When ordered CaBr1.5Cl0.5 (Pm) (+2.4% [001] uniaxial strain) is calculated with r2SCAN, the lattice parameter a is 6.415 Å, the b-axis length is 4.276 Å, the c-axis length is 6.990 Å, the crystal density is 3.079 g/cc, the average nearest-neighbor distance is 2.831 Å and the smallest first-neighbour distance of chlorine is 2.764 Å.

When Te (C2/m) is calculated with revTPSS, the V/N is 31.8 Å³/atom. Experimentally, Te (P3221) has a volume of 33.77 Å³/atom (diffraction).

We ran LAK on Ni2H (R-3m) and found that its electronic density of states near the Fermi level (within about 0.2 eV) is 1.188 states/eV per atom, its average Fermi velocity is 2.339 10⁵ m/s, its spin polarization around the Fermi energy is -76.49 % and its largest on-site spin moment is 0.584 Bohr magnetons.

We ran PET-MAD-S 1.6 (machine-learned potential) on a 2D form of GeBiSbTe4 (+2% equibiaxial in-plane strain) and found that its strain energy is 4.989 meV/atom and its mean in-plane 2D stress (positive = tensile) is 1.702 N/m.

We ran PBEsol on NbBSi2 (R3m) (biaxial ε∥ = -1.5%, (0001) plane) and found that its electronic density of states near the Fermi level (within about 0.2 eV) is 0.387 states/eV per atom, its average Fermi velocity is 5.502 10⁵ m/s, its strain energy is 5.974 meV/atom and its ⟨σ∥⟩ (tension positive) is -4.548 GPa.

We ran PBE on LiZn (R-3m) and found that its electronic density of states near the Fermi level (within about 0.2 eV) is 0.331 states/eV per atom and its average Fermi velocity is 9.758 10⁵ m/s.

When CuGaAl (Fmmm) is calculated with PBE, the electronic density of states near the Fermi level (within about 0.2 eV) is 0.321 states/eV per atom.

When A15 Mo3Ge is calculated with PBE, the electronic density of states near the Fermi level (within about 0.2 eV) is 0.521 states/eV per atom.

When perovskite-type RbNbO3 (Amm2) (-2.4% [001] uniaxial strain) is calculated with PBEsol (remark: doubtful), the average nearest-neighbor distance is 2.083 Å and the smallest first-neighbour distance of oxygen is 1.882 Å.

We ran MACE-MPA-0 (machine-learned potential) on HfSiN2O (P2_1) and found that its formation energy per atom is -1.87 eV per atom.

When ordered CdSe0.75S0.25 (P-43m) is calculated with r2SCAN, the V/N is 28.0 Å³/atom.

We ran PBEsol on PtPdSi (I-4m2) and found that its V/N is 15.2 Å³/atom.